DFT results

Within MACE-MPA-0 (machine-learned potential), ThAgLiCs2O4 [Cm] is found to have a formation energy of -2.07 eV/atom.
Ru2WV3 [P4/mmm] was studied in PBEsol, where its ρλ perpendicular to the c-axis equals 9.617 10⁻¹⁶ Ω m², its bulk resistivity × MFP, c direction equals 15.28 10⁻¹⁶ Ω m², its VRH Poisson's ratio equals 0.318, its speed of sound (longitudinal, polycrystalline) equals 6.175 km s⁻¹, its aggregate shear-wave velocity VS equals 3.188 km s⁻¹ and its Debye temperature (elastic) equals 446.4 K.
Within r2SCAN, Nb4Ru [I4/m] is found to have a computed bandgap of 0.00 eV.
Within PBEsol, PdSb2 [Pnnm] (-2.4% uniaxial strain along [010]) is found to have a density of electronic states g(E) within roughly 0.2 eV on either side of the Fermi level of 0.370 states/eV per atom, a strain energy Es of 5.735 meV per atom and a σ_uniaxial (tensile > 0) of -3.392 GPa.
Within PBEsol, Li4Cs4Te3S [I4mm] is found to have a directionally averaged hole effective mass (harmonic mean) of 0.789 m₀, an arithmetic mean of the Voigt and Reuss shear moduli of 10.21 GPa, a modulus of elasticity (Hill average) of 25.29 GPa, a second-order elastic constant C11 of 39.78 GPa and a second-order elastic constant C12 of 0.87 GPa.
rhombohedral TiBaO3 ((0001) biaxial strain, ε = +1.6%) was studied in PBEsol (remark: doubtful: two programs disagree under PBEsol), where its orientation-averaged phonon thermal conductivity at 300 K equals 5.203 W/m·K, its in-plane (⊥ c) lattice thermal conductivity at 300 K equals 5.307 W/m·K, its lattice contribution to the c-axis thermal conductivity at 300 K equals 4.996 W/m·K and its isotopically pure lattice thermal conductivity κ_pure at 300 K, averaged over x, y and z equals 5.218 W/m·K. In the lab, unstrained TiBaO3 (P4mm) shows a thermal conductivity of 6.2 W/(m K) (300 K), a thermal conductivity of 5 W/(m K) (single crystal, in the basal plane, 300 K, steady state) and a thermal conductivity of 2.6 W/(m K) (single crystal, along c, 295 K, frequency-domain thermoreflectance).
Lu2Ba2O5 [Ima2] was studied in HSE06, where its formation energy equals -3.19 eV/atom.
Within PET-OMAD-S (machine-learned potential), SrCa2O3 [P-3m1] (remark: without LO-TO splitting) is found to have a highest-frequency Γ mode without LO–TO splitting of 498 cm-1.